DFT results

formula & symmetry & system & functional & remark & result & expt. \\
\hline
BeCoH$_6$Li & F$\bar{4}$3m & - & HSE & - & calculated band gap 3.61 eV & - \\
B$_2$NbO$_8$Ta & I$\bar{4}$m2 & - & r²SCAN+rVV10 & - & density 6.65 g/cm³; energy above competing phases 0 meV/atom; cohesive energy 7.13 eV/atom & - \\
AgCdKS$_2$ & Cmme & - & HSEsol & - & volume 25.4 Å³/atom & - \\
tantalum digermanide & P6$_2$22 & - & r²SCAN & - & energy of formation -0.20 eV/atom & - \\
Cd3In2S6 & P3m1 & - & HSE & - & calculated least direct gap 1.71 eV & - \\
Y2CdSeS3 & R-3m & - & r²SCAN+D4 & - & energy of formation -1.92 eV/atom & - \\
Ge$_4$Rh$_3$Tb & C2/m & - & the learned potential PET-OMat, at its own relaxed structure and not DFT's & - & volume in a learned potential, at its own relaxed structure 17.62 Å³ per atom; formation energy in a learned potential, at its own relaxed structures -0.582 eV per atom; energy above rivals in a learned potential, at its own relaxed structures 114 meV per atom & - \\
cubic perovskite rubidium lead fluoride & - & - & r²SCAN & - & density 5.25 g/cm³; energy above competing phases 61 meV/atom; cohesive energy 3.88 eV/atom & - \\
K2AgCrCl6 & P-3m1 & - & PBEsol+DMFT at 600 K, paramagnetic & - & largest instantaneous local moment along one axis by DMFT 3.20 μB; paramagnet's largest lasting local moment along one axis by DMFT 3.0 μB & - \\
Li$_2$NbO$_6$Ta & R3 & - & GGA-PBE & - & calculated least direct gap 4.14 eV & - \\
Li$_4$MnN$_2$Ni & Pmma & - & r²SCAN & - & net moment 0.00 μB/atom & - \\
Ba3RhI3 & I4132 & - & r²SCAN & - & calculated least direct gap 1.52 eV & - \\
InCrO3 & R3c & start: HSE06 & DFT (HSE06) & - & band gap of the HSE06 run from which G0W0 starts 3.45 eV & - \\
BaCdSi & P$\bar{6}$m2 & - & PBEsol with the coupling to phonons & - & Sommerfeld coefficient γ 6.06 mJ/(mol K²) & - \\
BCNiSc & P4/nmm & - & r²SCAN+rVV10 & - & net moment 0.00 μB/atom & - \\
N$_3$ScTa$_2$ & P6$_3$/mmc & - & r²SCAN & - & density 11.59 g/cm³; energy above competing phases 11 meV/atom; cohesive energy 7.40 eV/atom; states at Fermi level 0.025 per eV per atom & - \\
BaS$_6$Th & Pm$\bar{3}$ & - & r²SCAN & - & energy of formation -1.48 eV/atom & - \\
Ba$_2$MnO$_6$Te & Fm$\bar{3}$m & - & r²SCAN+U & - & energy of formation -2.41 eV/atom & - \\
CdMgN$_3$P & P2$_1$ & - & HSEsol & - & volume 11.5 Å³/atom & - \\
Cl$_3$HO$_4$S$_2$ & P1 & - & r²SCAN+D4 & - & net moment 0.00 μB/atom & - \\
sodium metaborate & Pnma & - & r²SCAN & - & volume 11.3 Å³/atom & NaBO2 (R-3c): volume = 11.08 Å³/atom (diffraction) \\
BaCa$_3$Se$_4$ & P$\bar{3}$m1 & - & r²SCAN & - & density 4.12 g/cm³; cohesive energy 4.52 eV/atom & - \\
Os2SbAsTe2 & P-1 & - & r²SCAN & - & shear modulus 92 GPa & - \\
Ba$_2$Lu$_2$S$_5$ & Cmc2$_1$ & - & r²SCAN+rVV10 & the crystal is unstable & energy to give off solid S 3.11 eV per S atom & - \\